Computed values

- sodium wolframate (Na2WO4) (Fddd, orthorhombic): r2SCAN, of the electrons alone, at long wavelengths refractive index 1.602, birefringence 0.054; vs measured: Na2WO4 (Fd-3m): refractive index 1.679 (powder, at 589 nm, grain immersion)
- K3BF6 (Fm-3m, cubic): r2SCAN, of the electrons alone, at long wavelengths refractive index 1.430, birefringence 0.000
- Li3N3Cl2 (C2/m, monoclinic): r2SCAN, of the electrons alone refractive index 1.652, birefringence 0.231
- P4S (Amm2, orthorhombic): r2SCAN, of the electrons alone, at long wavelengths refractive index 2.327, birefringence 0.664
- GaHoO3 (P6_3cm, hexagonal): r2SCAN, of the electrons alone, at long wavelengths refractive index 1.978, birefringence 0.005
- Ti2CsO3F3 (F-43m, cubic): HSE06, of the electrons alone, at long wavelengths refractive index 1.744, birefringence 0.000
- TaIrSr2O6 (P2_1/c, monoclinic): r2SCAN, of the electrons alone, at long wavelengths refractive index 2.393, birefringence 0.007
- KSr3TaO6 (R-3c): r2SCAN, of the electrons alone, at long wavelengths refractive index 1.909, birefringence 0.026
- AgBiI4O12 (Cc, monoclinic): r2SCAN, of the electrons alone, at long wavelengths refractive index 2.136, birefringence 0.079
- Ti2HoKO6 (Pmn2_1, orthorhombic): r2SCAN, of the electrons alone, at long wavelengths refractive index 2.382, birefringence 0.100
- HgNaPO4 (Cmcm, orthorhombic): r2SCAN, of the electrons alone, at long wavelengths refractive index 1.832, birefringence 0.286
- lithium metagermanate (Li2GeO3) (Cc, monoclinic): r2SCAN, of the electrons alone, at long wavelengths refractive index 1.694, birefringence 0.086; vs measured: Li2GeO3 (orthorhombic, Cmc21): refractive index 1.73 (at 589 nm)
- Ca3BN3 (P4/mmm, tetragonal): r2SCAN, of the electrons alone, at long wavelengths refractive index 2.210, birefringence 0.364
- TaCoSr2O6 (Fm-3m, cubic): r2SCAN, of the electrons alone, at long wavelengths refractive index 2.366, birefringence 0.000
- SrCaP2O7 (C2): r2SCAN, of the electrons alone, at long wavelengths refractive index 1.619, birefringence 0.028
- KLi2BN2 (I4/mmm): r2SCAN, of the electrons alone, at long wavelengths refractive index 1.821, birefringence 0.199
- Ti3La4O12 (R-3, rhombohedral): r2SCAN, of the electrons alone, at long wavelengths refractive index 2.345, birefringence 0.151
- Cd5Cu3Cs4Sb15 (R3, rhombohedral): r2SCAN, of the electrons alone, at long wavelengths refractive index 3.879, birefringence 0.056
- RhBaLiF6 (P312, trigonal): r2SCAN, of the electrons alone, at long wavelengths refractive index 1.545, birefringence 0.012
- SrCsAsO4 (Cmcm, orthorhombic): r2SCAN, of the electrons alone, at long wavelengths refractive index 1.706, birefringence 0.048
- TiLi2N2 (P-3m1, trigonal): r2SCAN, of the electrons alone, at long wavelengths refractive index 2.970, birefringence 0.865
- Zr5Li8S14 (C2/m, monoclinic): r2SCAN, of the electrons alone, at long wavelengths refractive index 2.683, birefringence 0.502
- antiferroelectric NaCN (Pmmn): r2SCAN, of the electrons alone, at long wavelengths refractive index 1.483, birefringence 0.127; vs measured: NaCN (B1, Fm-3m): refractive index 1.452 (at 589 nm)
- RbNbB2O6 (Pmn21): r2SCAN, of the electrons alone, at long wavelengths refractive index 1.779, birefringence 0.047; vs measured: RbNbB2O6 (phase not stated): refractive index 1.777 (at 589 nm, middle principal value)